Calculated properties

| Crystal | Symmetry | System | Theory | Remark | Result | measured |
|---|---|---|---|---|---|---|
| CrRh | No. 123 | (110) surface plane, 11.1 Å film | HSE | - | calculated band gap Eg 0.00 eV | - |
| SrMgHfZrSb₄ | No. 2 | - | PET-OMat-S (machine-learned potential) | - | VRH shear modulus G 21.63 GPa; Young's modulus (Voigt–Reuss–Hill average) 57.19 GPa; highest Γ-point phonon frequency of the simulation cell 188.9 cm^-1; mixing enthalpy with respect to P2/m Mg₂HfZrSb₄ and P2/m Sr₂HfZrSb₄ 24.30 meV atom⁻¹; polycrystalline Poisson's ratio ν (Hill average) 0.322; longitudinal sound speed in the polycrystalline material 3.588 km s⁻¹ | - |
| Zr6GaSb2 | P-62m | - | HSE | - | formation energy -0.78 eV/atom | - |
| GeSc₂Te₄ | No. 119 | (100) surface plane, 5.8 Å film | GGA-PBEsol | - | E_vac − E_CBM 4.28 eV | - |
| GeSiO4 | Cm | - | HSE06@PBE | - | calculated largest eigenvalue gap in the neighborhood of the Fermi level 6.437 eV; calculated highest occupied to lowest unoccupied eigenvalue gap 6.437 eV | - |
| chalcostibite CuSbS2 | Pnma | - | r²SCAN | - | unit-cell parameter a 6.078 Å; b 3.791 Å; lattice parameter c 14.53 Å | a = 6.016, b = 3.797, c = 14.499 Å (diffraction, on the paper's own axes) |
| TiNbAl | P63/mmc | (11-20) surface, 9.2 Å film | r²SCAN | - | workfunction 4.55 eV | - |
| MgMoPt₆ | No. 123 | - | HISS | - | average DOS within approximately ±0.4 eV of the Fermi level 0.425 states/eV per atom | - |
| ZrPd₂Si₂ | No. 36 | (010) surface plane, 16.8 Å film | HSE | - | workfunction 4.27 eV | - |
| L12 PdCu₃ | No. 221 | vanadium substitutional on Pd, 1 in 8 | SCAN+rVV10 | - | average DOS within approximately ±0.4 eV of the Fermi level 0.384 states/eV per atom; degree of spin polarisation around EF 5.79 %; net μ_spin per cell 3.307 μB; max. atomic spin moment ms 2.146 μB | - |
| Ruddlesden-Popper Rb₃Cd₂Cl₇ | - | (100) surface plane, 7.8 Å film | HISS+SOC | - | calculated minimum direct band gap 5.163 eV | - |
| Zr₃TaSe₈ | No. 166 | - | LDA | - | calculated band gap Eg 0.00 eV | - |
| Nb₄CrN₅ | No. 87 | (100) surface plane, 6.9 Å film | HSE | - | calculated band gap Eg 0.00 eV | - |
| pentlandite FeCo₈S₈ | - | neutral S vacancy (5-fold site), 34-atom cell | r²SCAN | doubtful: the cell isn't fully relaxed | average DOS within approximately ±0.4 eV of the Fermi level 0.473 states/eV per atom; degree of spin polarisation around EF -11.83 %; net μ_spin per cell 5.454 μB; max. atomic spin moment ms 1.538 μB | - |
| IrCoNi₄Al₆ | No. 107 | neutral Co antisite on the Ni site (site 1 of 4), 24-atom cell | r²SCAN | - | average DOS within approximately ±0.4 eV of the Fermi level 0.392 states/eV per atom; degree of spin polarisation around EF -4.06 %; net μ_spin per cell 3.37 μB; max. atomic spin moment ms 0.956 μB | - |
| TiPt6In | P4/mmm | neutral N interstitial, 32-atom cell | GGA-PBEsol | - | average DOS within approximately ±0.4 eV of the Fermi level 0.484 states/eV per atom | - |
| LaFe3B4O12 | R32 | - | TASK | not the ground state | max. atomic spin moment ms 4.306 μB | - |
| La₂Pt₂SbP | No. 156 | - | r²SCAN | - | formation energy -1.39 eV/atom | - |
| In7P5As2 | I-4m2 | Ga substituting for In (site 2 of 4), 1 in 14 | r2SCAN+SOC | doubtful: it includes the strain energy of another functional's geometry | substitutional energy -0.10 eV | - |
| Ta₂Ge | No. 62 | (100) surface plane, 6.8 Å film | HSE | - | workfunction 3.38 eV | - |
| BaLaAu₂Sn₂ | No. 164 | (112̄0) surface plane, 7.2 Å film | GGA-PBEsol | - | surface energy σ 0.94 J m⁻² | - |
| Pd₃Zn₂Al₂ | No. 166 | (101̄1) surface plane, 10.8 Å film | r²SCAN | - | surface energy σ 1.57 J m⁻² | - |
| Sc₂Se | No. 139 | - | HSE | - | calculated band gap Eg 0.00 eV | - |
| FeCuO | No. 129 | - | optB86b-vdW | not the ground state; doubtful: it includes the strain energy of another functional's geometry | formation energy -0.54 eV/atom | - |